First-principles data

At the DFT-PBEsol level, Hg₃CdSeTe₃ (space group Pmm2) shows a volume of 33.0 Å³ per atom. At the HISS level, Ba₃In₂As₃P (space group C2) (under an applied pressure of 4 GPa) shows a volume of 29.2 Å³ per atom. According to DFT-HSE06, NaK2Br3 (space group I4/mmm) has a calculated smallest direct gap of 5.369 eV and a hole mass (harmonic mean over directions) of 1.487 m_e. At the DFT-PBEsol level, CsMg₂Cd₂P₃ (space group R3̄m) shows a formation energy of -0.45 eV per atom. At the DFT (LDA) level, CaF2-type iron disilicide ((111)-plane biaxial strain: +1%) (remark: without LO-TO splitting) shows a highest zone-center phonon frequency of 326 cm⁻¹. At the AM05 level, CsRbLi2Mg2O4 (space group Cm) (remark: doubtful) shows a hole mass (harmonic mean over directions) of 2.669 m_e. At the DFT-PBEsol level, FeMo₂Mn (space group F4̄3m) shows a volume of 13.1 Å³ per atom. At the DFT-PBEsol level, CaCoCu₂ (space group R3m) (remark: without LO-TO splitting) shows a highest zone-center phonon frequency of 279 cm⁻¹. At the DFT-PBEsol level, AgLa₂Zn₃Al₄ (space group P4̄m2) shows an elastic constant C33 of 113.7 GPa, an elastic constant C44 of 60.38 GPa, a Poisson's ratio (Hill average) of 0.265, a longitudinal speed of sound in a polycrystal of 4.939 km/s, a transverse speed of sound in a polycrystal of 2.794 km/s and an elastic Debye temperature of 342.3 K. At the optB86b-vdW level, Ga₄AlN₅ (space group I4̄) (remark: doubtful: it includes the strain energy of another functional's geometry) shows a formation energy of -0.82 eV per atom. Measurements on CaF2 (Fm-3m) find a smallest direct gap of 12.1 eV (far-UV reflectance). According to DFT-HSE06, CaF2 (space group Fm-3m) has a calculated smallest direct gap of 9.787 eV. According to DFT-PBEsol, Hf₃ZrSi₂ (space group Fmm2) has a volume of 18.3 Å³ per atom. At the DFT-PBEsol level, Li₂Sc₂Se₃Te (space group C2) shows a lowest optical phonon at the zone centre (negative if imaginary) of 52.17 cm⁻¹, a mean electronic relative permittivity of 5.499 and a long-wavelength refractive index (mean over directions) of 2.345. At the PBEsol+SOC level, La₂Co₂GeSi (space group P4mm) shows a calculated band gap of 0.00 eV. At the DFT-r2SCAN level, Zn6S2TeSe3 (space group P1) (-1.5% uniaxial strain along [001]) shows a lattice constant a of 6.936 Å, a lattice constant b of 6.923 Å, a lattice constant c of 6.813 Å, a density of 5.080 g/cm³, a mean distance to the nearest neighbour of 2.388 Å and a shortest distance from Te to its first shell of neighbours of 2.591 Å. According to rVV10, Sb₆S₂Se₂Te₅ (space group C2/m) has a volume of 31.3 Å³ per atom. According to HSEsol+SOC, SrHOBr (space group P63mc) has a calculated band gap of 5.54 eV. According to BLYP, La₃Zn₂Ga (space group P4/mmm) ((100)-plane biaxial strain: +0.75%) has a volume of 28.6 Å³ per atom. At the DFT-PBEsol level, ZnRh₂In (space group Fm3̄m) (using the LiRh₂In cell parameters) shows a density of states within about 0.2 eV of the Fermi level of 0.316 states/eV per atom. According to DD-RSH-CAM, NaICl₂ (space group P6₃/mmc) has a calculated smallest direct gap of 4.210 eV. According to PET-OMat-S (machine-learned potential), Pt₃RhCu₂Al₆ (space group I4mm) ((001) in-plane biaxial strain of +2%, no out-of-plane cell relaxation) (remark: without LO-TO splitting) has a highest zone-center phonon frequency of 317 cm⁻¹. According to DFT-PBEsol, LiTiRhSn (space group F-43m) has a formation energy of -0.71 eV per atom. According to DFT-PBEsol, CsRbK₂Cd₄As₄ (space group C2/m) (+1.2% uniaxial deformation along [001]) has an energy relative to the unstrained cell of 0.467 meV/atom and a uniaxial stress, positive in tension of 0.563 GPa. At the DFT-r2SCAN level, TaVSi₂As₂ (space group P4mm) shows a volume of 15.2 Å³ per atom. At the r2SCAN+D3(BJ) level, ReMo₃S₄Se₂Te₂ (space group P3m1) (remark: without LO-TO splitting) shows a highest zone-center phonon frequency of 446 cm⁻¹. According to DFT-r2SCAN, Hf3NbCN3 (space group Pmmm) has a volume of 11.6 Å³ per atom. According to PBEsol+D3(BJ), PbGeO₄ (space group I4̄m2) has a volume of 13.0 Å³ per atom. According to SevenNet-l3i5 (machine-learned potential), Zr₂TiMnAl₃ (space group P6mm) has a Poisson's ratio (Hill average) of 0.315, a longitudinal speed of sound in a polycrystal of 6.221 km/s, a transverse speed of sound in a polycrystal of 3.230 km/s and an elastic Debye temperature of 412.4 K. According to GFN1-xTB (tight binding), InGa6P7 (space group R3m) (+1% biaxial strain in the (0001) plane) has an energy relative to the unstrained cell of 2.070 meV/atom and a mean in-plane stress, positive in tension of 1.427 GPa. According to GFN1-xTB (tight binding), B₂AsN (space group P4̄m2) has a volume of 9.6 Å³ per atom. According to LDA (VWN), TaZr₂Mo₅ (space group I4/mmm) has a density of states within about 0.2 eV of the Fermi level of 0.878 states/eV per atom. According to DFT-HSE06, MgGeS2 (space group R-3m) has a calculated band gap of 1.57 eV.